According to GGA-PBEsol, a neutral oxygen vacancy (VO) (6-fold site) in A-gadolinium oxide (periodic cell with 30 atoms) has a net spin moment of the cell of 84 μB and a largest spin moment on one atom of 6.750 μB.

At the GGA-PBE level, an aluminum-for-silicon substitution (AlSi) in Cr3Si-type trimolybdenum silicide (1 in every 8 substituted) shows a density of states within about 0.4 eV of the Fermi level of 0.500 states/eV per atom.

At the GGA-PBE level, the (11-20) Pb4S2SeTe surface [R3m, no. 160] (11.0 Å thin film) shows an electron affinity of 3.84 eV.

According to GGA-PBEsol, a zinc-for-nickel substitution (ZnNi) in intermetallic FeCoNi [I4mm, no. 107] (11.1% Zn doping) has a lattice constant a of 2.459 Å, a lattice constant c of 10.63 Å, a mean distance from the doped site to its 12 nearest neighbours of 2.506 Å and a change in volume per atom of 0.474 %.

According to GGA-PBEsol, the (010) monoclinic dicopper tin trisulfide surface (11.4 Å thin film) has an electron affinity of 4.85 eV.

According to RPBE, the (100) monoclinic gallium oxide surface (6.0 Å thin film) has an electron affinity of 4.53 eV. When the (100) surface of Ga2O3 (C2/m) is measured, the electron affinity is 4 eV (single crystal, (100) face, photoemission spectroscopy).

According to revPBE, the (11-20) surface of NiAs-type CrSb [P63/mmc] (8.0 Å film) has a net magnetic moment of 1.52 μB/atom.

According to PET-OMAD-S+D3(BJ) (machine-learned potential), a neutral indium-on-gallium antisite defect (InGa) in InGaAlP3 (indium gallium aluminum phosphide) [Imm2, no. 44] (30-atom cell, μ_i = μ_i(pure element)) has a formation energy of 0.43 eV.

At the PBE0@PBE level, Ta2PdN3Br3 [Cm, no. 8] shows a calculated band gap of 2.07 eV.

At the r2SCAN+SOC level, a neutral nitrogen vacancy (VN) (site 1 of 2) in Nb4CN2 [I-4m2, no. 119] (35-atom cell, μ_i = μ_i(pure element)) (remark: doubtful: it includes the strain energy of another functional's geometry) shows a formation energy of 2.30 eV.

At the DFT-LDA level, a sheet of 4Hb-TaSe2 [P63/mmc] (1 layer) (remark: doubtful: it includes the strain energy of another functional's geometry) shows a formation energy of -0.70 eV/atom.

At the GGA-PBE level, ordered Sn0.25Si0.25Ge0.5 [P-4m2, no. 115] shows a volume of 25.8 Å³/atom.